Simulation summary

## rhombohedral Ba2BiSbO6 in R-3, +1% (0001) biaxial strain, out-of-plane dimension fixed
vdW-DF2 results
computed band gap: 1.60 eV

## Pb2MgZn3S6 in Pm
vdW-DF-C09 results
computed band gap: 1.60 eV

## CdCl2-type CoCl2 in R-3m
GW (G₀W₀@r2SCAN) results
computed band gap: 3.33 eV
lab value: optical gap = 3.35 eV (single crystal, charge-transfer absorption edge)

## monoclinic Hf2ZrVMn2Si4 in Cm, uniaxial strain ε = +1.6% along [010]
HSE06 results
computed band gap: 0.00 eV

## monoclinic Ag2BiSbO4 in C2, with the lattice vectors of K2BiSbO4
r2SCAN+D3(BJ) results
computed band gap: 1.47 eV

## Cs2NaFeClF5 in I4mm
DD-r2SCANH results
computed band gap: 6.89 eV

## trigonal Cd3Mg3S2Se4 in P3m1
CAM-B3LYP results
computed band gap: 4.88 eV

## hexagonal niobium aluminum nitride (Nb2AlN) in P63/mmc, biaxially strained by +1.2% in the (10-10) plane
PBEsol+DMFT results
computed band gap: 0.00 eV

## HfZr3STe7 in P3m1, +1.6% biaxial strain in the (0001) plane
LDA results
computed band gap: 0.00 eV

## tetragonal europium nickel antimonide (EuNi2Sb2) in I4/mmm
HSE06 results
computed band gap: 0.00 eV

## monoclinic Cr-Pt compound CrPt5 in Pm, with the lattice vectors of CrAu5
PBEsol+DMFT results
computed band gap: 0.00 eV

## monoclinic PdOF3 in C2/m
HSE06 results
computed band gap: 0.00 eV

## cubic cesium vanadium bromide (CsVBr6) in F-43m
LDA+U results
computed band gap: 0.25 eV

## orthorhombic Ir-Pt-Ag-Al compound IrPt2AgAl4 in Pmmm
LDA results
computed band gap: 0.00 eV

## rutile germanium dioxide in P42/mnm
HSEsol results
computed band gap: 3.58 eV
lab value: band gap = 4.68 eV (rutile)

## monoclinic ordered NaInS1.5Te0.5 in C2
HSE06 results
computed band gap: 2.75 eV